formula & symmetry & case & functional & remark & result & experimental value \\
\hline
Ti2Nb4Fe7 & R-3m & - & PBE & - & net moment 0.66 μB/atom & - \\
Co2 O6 Pb1 Ti1 & R3 & - & PBEsol & - & energy of formation -1.57 eV/atom & - \\
O8 Ti3 Zr1 & Immm & +1% biaxial strain in the (001) plane & r²SCAN & - & lattice constant a 6.145 Å; lattice constant b 6.634 Å; lattice constant c 6.613 Å; density 4.469 g/cm³; mean distance to the nearest neighbour 1.977 Å; shortest distance from Zr to its first shell of neighbours 2.071 Å & - \\
O3 Pb1 Zr1 & P4mm & - & PBE & - & hole mass (harmonic mean over directions) 0.574 m_e & - \\
Mg1 O2 Zn1 & Cm & Cm order with 44% unlike pairs & WC & - & volume 12.0 Å³/atom & - \\
Al3GaAs4 & P3m1 & - & PBEsol & - & density 4.101 g/cm³; mean distance to the nearest neighbour 2.453 Å; lattice constant a 4.001 Å; lattice constant c 13.15 Å; mean distance from the Al site to its 4 nearest neighbours 2.456 Å & - \\
Cd4 Ni3 & C2/m & - & PBE & - & density of states at the Fermi level 0.631 states/eV per atom & - \\
Pt1 Se2 & - & sheet & PBE & - & ionization energy 5.64 eV & - \\
Co1 F7 K2 Mn1 & Imma & - & PBE+U & - & volume 15.4 Å³/atom & - \\
Hf1 N2 Ti1 & P-6m2 & - & PBE & - & volume 10.7 Å³/atom & - \\
SiC & F-43m & on the lattice of GeC & MACE-MPA-0 (machine-learned potential) & - & bulk modulus 99 GPa & unstrained SiC (β (cubic), F-43m): bulk modulus 224 GPa \\
Co5 Ni1 Ti4 & P4/mmm & - & PBE & - & net moment 0.09 μB/atom & - \\
TaVMoO8 & P1 & P1 order with 100% unlike pairs & r2SCAN+rVV10 & - & volume 13.1 Å³/atom & - \\
SnWSe4 & P3m1 & at 4 GPa & r2SCAN+rVV10 & - & density of states within about 0.2 eV of the Fermi level 0.213 states/eV per atom & - \\
P2 Zr1 & Pnma & +1% uniaxial strain along [010] & PBE & - & density of states within about 0.4 eV of the Fermi level 0.175 states/eV per atom; energy relative to the unstrained cell 1.019 meV/atom; uniaxial stress, positive in tension 1.931 GPa & - \\
Gd1 I1 O1 & Fddd & - & PBE+U & - & volume 23.7 Å³/atom & - \\
Al1 Cu1 P2 Zn1 & Pmmm & - & MACE-MPA-0 (machine-learned potential) & - & energy of formation 0.10 eV/atom & - \\
Bi1 Sb1 Te3 & - & sheet, -1% biaxial strain in its plane & PBEsol+D3(BJ) & - & computed band gap 0.91 eV & - \\
Mo3 Se8 W1 & Pmm2 & - & rev-vdW-DF2 & - & volume 20.5 Å³/atom & - \\
Ag3Bi2SbS6 & P-3m1 & at 6 GPa & PBE & doubtful: the gap is so narrow that the bands may be crossed or inverted & computed smallest direct gap 0.696 eV & - \\
O6 Pb2 Sn1 Ti1 & P4/mmm & - & SevenNet-l3i5 (machine-learned potential) & - & volume 13.3 Å³/atom & - \\
Br2 Co1 & P-3m1 & spins alternating (0001) planes & LDA & - & largest spin moment on one atom 2.207 μB; energy relative to the ferromagnetic start -39.60 meV per Co atom & Br2 Co1 (hexagonal, P-3m1): ordered moment 2.8 μB (for Co, neutron diffraction) \\
TaNbAsP & P3m1 & - & MACE-MPA-0 (machine-learned potential) & - & volume 16.3 Å³/atom & - \\
4H-Ge & - & +1.5% biaxial strain in the (0001) plane & PBE & - & volume 24.6 Å³/atom & unstrained Ge (Fd-3m): volume 22.63 Å³/atom (298 K, diffraction) \\
C1 Cr1 Ta1 V1 & P-3m1 & at 12 GPa & LAK & - & density of states within about 0.2 eV of the Fermi level 0.508 states/eV per atom & - \\
Mo1 S4 W1 & P-6m2 & +2.25% biaxial strain in the (0001) plane & PET-OMat-S+D3(BJ) (machine-learned potential) & - & lowest optical phonon at the zone centre (negative if imaginary) 25.45 cm⁻¹ & - \\
Ga2 Se1 Te1 & P-3m1 & +0.75% uniaxial strain along [1-100] & PBE0 & - & computed smallest direct gap 1.751 eV & GaTe0.5Se0.5 (alloy, monoclinic, C2/m): band gap 1.8 eV (nanostructure, photoluminescence) \\
Ti1 W1 & Cmmm & +2% biaxial strain in the (001) plane & PBEsol & - & volume 15.9 Å³/atom & - \\
Mo1 Se2 Ta1 Te2 & P3m1 & -1.2% biaxial strain in the (0001) plane & LDA & - & density of states within about 0.2 eV of the Fermi level 0.550 states/eV per atom; energy relative to the unstrained cell 4.216 meV/atom; mean in-plane stress, positive in tension -2.444 GPa & - \\
As1 Ga2 P1 & Cm & +1.6% uniaxial strain along [001] & PBEsol & - & mean electron mass 0.15 m_e & - \\
Ge1 O8 Si2 Sn1 & Cmm2 & -2% biaxial strain in the (001) plane & LAK & - & computed smallest direct gap 3.745 eV & - \\
Hg2Zn3SeTe4 & Imm2 & +3% biaxial strain in the (001) plane & PET-OMat-S (machine-learned potential) & - & volume 31.8 Å³/atom & - \\